Computed values

Crystal & Space group & System & measured & Functional & Remark & Result \\
\hline
α-Ga2O3 & R-3c, #167 & (0001) slab, 6.7 Å thick film & - & rSCAN & - & ionization energy 7.32 eV \\
Ge2Si13C & Cm, #8 & neutral silicon-site vacancy (V(Si)) (site 2 of 13), 32 atoms per supercell & - & HSE06 hybrid DFT & - & density of states within about 0.4 eV of the Fermi level 0.095 states/eV per atom \\
Ba-Pd-Au compound Ba4PdAu & C2/c, #15 & (001) slab, 12.7 Å thick film & - & r2SCAN meta-GGA & - & surface energy 0.33 J/m2 \\
LuVO4 & C2/c & Ga substituting for V, 1 in 4 & undoped LuVO4 (I41/amd): band gap = 3.8 eV (single crystal) & HSE06 hybrid DFT & - & calculated widest gap near the Fermi level 2.071 eV; calculated gap between filled and empty levels 1.721 eV; net spin moment of the cell 2 μB; largest spin moment on one atom 0.757 μB \\
SnGe2Si3C2 & Cm, #8 & - & - & MACE-MPA-0 (machine-learned potential) & doubtful: it relaxed to a cell whose proportions differ from the given one's by over 8% & volume 16.9 Å³/atom \\
strontium lead zirconium selenide SrPb3Zr4Se12 & Pm, #6 & - & - & GGA-PBEsol & - & volume 25.7 Å³/atom \\
cesium copper tin fluoride Cs2Cu3SnF12 & R-3m, #166 & - & Cs2Cu3SnF12 (monoclinic low-temperature phase, P21/c): ordered moment = 0.52 μB (for Cu, 10 K, neutron powder diffraction) & rMS-RPBEl & not the ground state & largest spin moment on one atom 0.781 μB \\
Ba-Mg-Ga-Sn compound Ba2Mg4GaSn3 & P-4m2, #115 & - & - & HSE06 hybrid DFT & - & density of states within about 0.4 eV of the Fermi level 0.309 states/eV per atom \\
CdMg5O6 & Cm & - & - & DFT-LDA & - & mean electron mass 0.30 m_e \\
copper cadmium indium selenide Cu2CdIn2Se5 & Cm, #8 & (010) slab, 8.3 Å thick film & - & HSE06 hybrid DFT & - & calculated band gap 1.42 eV \\
Pd12Bi11AsSb4 & P1, #1 & - & - & GGA-PBEsol & - & density of states within about 0.4 eV of the Fermi level 0.472 states/eV per atom \\
Y6Co2Zn & Immm & Mn substituting for Co (9-fold site), 1 in 8 & - & HSE06 hybrid DFT & doubtful: the cell isn't fully relaxed & density of states within about 0.4 eV of the Fermi level 0.756 states/eV per atom; spin polarisation near the Fermi level -4.05 %; net spin moment of the cell 6.623 μB; largest spin moment on one atom 4.104 μB \\
Cu2SiS3 & Imm2, #44 & (010) slab, 10.8 Å thick film & - & HSE06 hybrid DFT & - & surface energy 0.23 J/m2 \\
iron silicide Fe7Si & I4/mmm, #139 & (100) slab, 5.9 Å thick film & - & HSE06 hybrid DFT & doubtful: it includes the strain energy of another functional's geometry & surface energy 2.02 J/m2 \\
TiCo3 & - & (0001) film, about 8 Å thick & - & GGA-PBEsol & - & density of states within about 0.2 eV of the Fermi level 1.111 states/eV per atom; spin polarisation near the Fermi level -52.62 %; largest spin moment on one atom 1.367 μB \\
V-Al compound V5Al3 & I4/mmm, #139 & (100) slab, 3.7 Å thick film & - & r2SCAN+D3(BJ)-ATM & - & work function 4.43 eV \\
AuTeSe & P2/c, #13 & neutral gold-site vacancy (V(Au)) (4-fold site), 24 atoms per supercell & - & r2SCAN meta-GGA & - & mean outward shift of the defect site's first shell of neighbours 0.124 Å; largest shift of a host atom 0.357 Å \\
sodium barium tantalum oxide NaBa2Ta3O9 & P-3m1, #164 & neutral boron interstitial (B(i)), 30-atom simulation cell, with respect to the elemental phases & - & rev-vdW-DF2 & doubtful: it includes the strain energy of another functional's geometry & defect formation energy 4.01 eV \\
W-Mo compound W6Mo & Fmmm, #69 & (001) slab, 15.6 Å thick film & - & HSE06 hybrid DFT & doubtful & work function 4.95 eV \\
titanium nitride Ti4N3 & I4/mmm, #139 & - & - & r2SCAN meta-GGA & - & density of states within about 0.2 eV of the Fermi level 0.530 states/eV per atom \\
RbSc5Te2Se6 & Cm, #8 & - & - & r2SCAN meta-GGA & - & energy of formation -1.83 eV/atom \\
Zr2Co2Sn & Cmmm & (110) surface, 14.9 Å film & - & r2SCAN meta-GGA & - & surface energy 1.88 J/m2 \\
TiSn4S5Se5 & - & neutral selenium-site vacancy (V(Se)) (site 1 of 5) in a sheet, 30-atom simulation cell, with respect to the elemental phases & - & HSE06 hybrid DFT & - & defect formation energy 1.42 eV \\
Ir-Zn-Al-Ga compound Ir6Zn3Al2Ga & Cmmm, #65 & - & - & HSE06 hybrid DFT & - & density of states within about 0.4 eV of the Fermi level 0.182 states/eV per atom; energy of mixing from Ir2ZnAl and Ir2ZnGa in the P4/mmm structure 0.346 meV/atom \\
Fe-Co-Pt-Ni compound Fe3Co2Pt2Ni5 & Pmm2, #25 & - & - & r2SCAN meta-GGA & - & density of states within about 0.4 eV of the Fermi level 0.575 states/eV per atom; spin polarisation near the Fermi level -50.49 %; largest spin moment on one atom 3.275 μB \\
Rh-Sn-Pb compound RhSnPb & Ima2, #46 & - & - & r2SCAN meta-GGA & - & density 11.34 g/cm³; mean distance to the nearest neighbour 2.820 Å; mean distance from Sn to its 15 nearest neighbours 3.296 Å; mean distance from Pb to its 15 nearest neighbours 3.304 Å \\
rubidium mercury oxide Rb2HgO2 & I4/mmm, #139 & (110) slab, 8.7 Å thick film & - & DFT-LDA & - & calculated smallest direct gap 2.027 eV \\
tin germanide SnGe5 & Cmc2_1, #36 & (100) slab, H-passivated thin film, t = 12.3 Å & - & TM & - & electron affinity 3.48 eV \\
Ir-Rh-Al compound IrRh5Al8 & P2/m, #10 & - & - & r2SCAN meta-GGA & - & density 7.479 g/cm³; mean distance to the nearest neighbour 2.512 Å; lattice constant a 7.149 Å; lattice constant b 4.192 Å; lattice constant c 7.265 Å; β of the conventional cell 109.8 ° \\
aluminum tin sulfide AlSnS2 & R-3m, #166 & - & - & GGA-PBEsol & - & elastic constant C13 19.46 GPa; elastic constant C33 227.6 GPa; elastic constant C44 8.64 GPa; Poisson's ratio (Hill average) 0.329 \\
stannite Cu2ZnSiTe4 & I-42m & Br substituting for Te, 1 in 16 & undoped Cu2ZnSiTe4 (tetragonal, I-42m): band gap = 1.47 eV & sX-LDA & - & calculated widest gap near the Fermi level 0.478 eV; calculated gap between filled and empty levels 0.478 eV; net spin moment of the cell 1 μB; largest spin moment on one atom 0.198 μB \\
Mn2CuAs2O8 & P-1, #2 & (001) slab, 12.3 Å thick film & - & r2SCAN meta-GGA & - & mean distance to the nearest neighbour 1.759 Å; distance between the film's outermost nuclei 11.12 Å; shortest distance between two atoms 1.667 Å \\